First-principles data

At the HSE06 hybrid DFT level, ordered GaP<sub>0.5</sub>As<sub>0.5</sub> (Pca2<sub>1</sub>) shows a unit-cell edge length a of 6.824 Å, a length of lattice vector b of 6.830 Å, a c-axis length of 6.820 Å, a density of 5.126 g/cc, an average nearest-neighbor distance of 2.370 Å and a smallest interatomic separation of 2.333 Å.
According to r2SCAN meta-GGA, CuBa<sub>2</sub>Si<sub>3</sub> (Fmmm) has a unit-cell edge length a of 8.343 Å, a length of lattice vector b of 10.06 Å, a c-axis length of 14.44 Å, a density of 4.629 g/cc, an average nearest-neighbor distance of 2.754 Å and an average distance d<sub>avg</sub> from Cu to the 3 nearest atoms of 2.403 Å.
At the r2SCAN meta-GGA level, Ru<sub>5</sub>TaTi<sub>4</sub> (P4/mmm) shows a unit-cell edge length a of 3.082 Å, a c-axis length of 15.44 Å, a density of 9.939 g/cc, an average nearest-neighbor distance of 2.659 Å and a smallest interatomic separation of 2.640 Å.
At the r2SCAN meta-GGA level, Nb substituting for Ti in Sr3Ti2AlO9 (P-3m1) (1 in 6) shows a unit-cell edge length a of 5.488 Å, a c-axis length of 6.726 Å, an average distance from the impurity site to the 6 nearest atoms of 1.971 Å and a relative change in volume per atom of 0.835 %.
According to r2SCAN meta-GGA, Mg<sub>2</sub>Sr<sub>3</sub> (P4/mmm) has a unit-cell edge length a of 4.237 Å, a c-axis length of 22.84 Å, a density of 2.522 g/cc, an average nearest-neighbor distance of 3.700 Å and a smallest interatomic separation of 3.638 Å.
According to r2SCAN meta-GGA, a Bi-on-Hg substitution (Bi<sub>Hg</sub>) in ordered Cd<sub>0.5</sub>Hg<sub>0.25</sub>Zn<sub>0.25</sub>Te (Pm) (1 of 4 replaced) has a unit-cell edge length a of 7.567 Å, a length of lattice vector b of 4.564 Å, a c-axis length of 7.955 Å, an average distance from the impurity site to the 4 nearest atoms of 3.083 Å and a relative change in volume per atom of 2.415 %.
At the r2SCAN meta-GGA level, Sn<sub>2</sub>Ba<sub>3</sub>O<sub>7</sub> (P2/m) shows a unit-cell edge length a of 4.161 Å, a length of lattice vector b of 4.073 Å and a c-axis length of 11.35 Å.
At the r2SCAN meta-GGA level, an Al-on-Zn substitution (Al<sub>Zn</sub>) (next to 4 Pt and 4 Zn) in Zn<sub>2</sub>PtZr (F-43m) (1 of 16 replaced) shows a unit-cell edge length a of 6.372 Å, an average distance from the impurity site to the 8 nearest atoms of 2.740 Å and a relative change in volume per atom of 0.160 %.
According to r2SCAN meta-GGA, a Te-on-Sb substitution (Te<sub>Sb</sub>) (site 2 of 2) in ordered Rb<sub>1.5</sub>K<sub>0.5</sub>AgSb (Pm) (1 of 8 replaced) has a unit-cell edge length a of 6.707 Å, a length of lattice vector b of 6.466 Å, a c-axis length of 7.094 Å, an average distance from the impurity site to the 2 nearest atoms of 2.833 Å and a relative change in volume per atom of 0.374 %.
According to r2SCAN meta-GGA, ZnAg<sub>14</sub>Au (Amm2) has a unit-cell edge length a of 9.501 Å, a length of lattice vector b of 5.742 Å and a c-axis length of 10.03 Å.
According to r2SCAN meta-GGA, Mo<sub>2</sub>Ta (P-3m1) has a unit-cell edge length a of 4.517 Å and a c-axis length of 5.538 Å.
At the r2SCAN meta-GGA level, a Lu-on-Ca substitution (Lu<sub>Ca</sub>) in infinite-layer CuCaO<sub>2</sub> (1 of 8 replaced) shows a unit-cell edge length a of 3.856 Å, a c-axis length of 3.145 Å, an average distance from the impurity site to the 8 nearest atoms of 2.385 Å and a relative change in volume per atom of -0.142 %.
In experiments on WBaO4 (tetragonal, I41/a), the density is 6.35 g/cm³. According to HSE06 hybrid DFT, WBaO<sub>4</sub> (P2<sub>1</sub>/m) has a unit-cell edge length a of 4.356 Å, a length of lattice vector b of 5.657 Å, a c-axis length of 7.663 Å, a density of 7.015 g/cc, an average nearest-neighbor distance of 1.967 Å and an angle between the a and c axes of the conventional cell of 105.0 °.
In experiments on Cu2ThP2 (P-3m1), a = 4.028, c = 6.469 Å (X-ray diffraction). According to HSE06 hybrid DFT, Cu<sub>2</sub>ThP<sub>2</sub> (P-3m1) has a unit-cell edge length a of 4.033 Å, a c-axis length of 6.473 Å, a density of 7.670 g/cc, an average nearest-neighbor distance of 2.505 Å and a smallest interatomic separation of 2.410 Å.
According to r2SCAN meta-GGA, ZrTi2TaN4 (P2/m) has a unit-cell edge length a of 5.346 Å, a length of lattice vector b of 3.088 Å and a c-axis length of 5.351 Å.
At the r2SCAN meta-GGA level, Cs2TiSb2 (Ibam) shows a unit-cell edge length a of 8.193 Å, a length of lattice vector b of 15.52 Å and a c-axis length of 7.100 Å.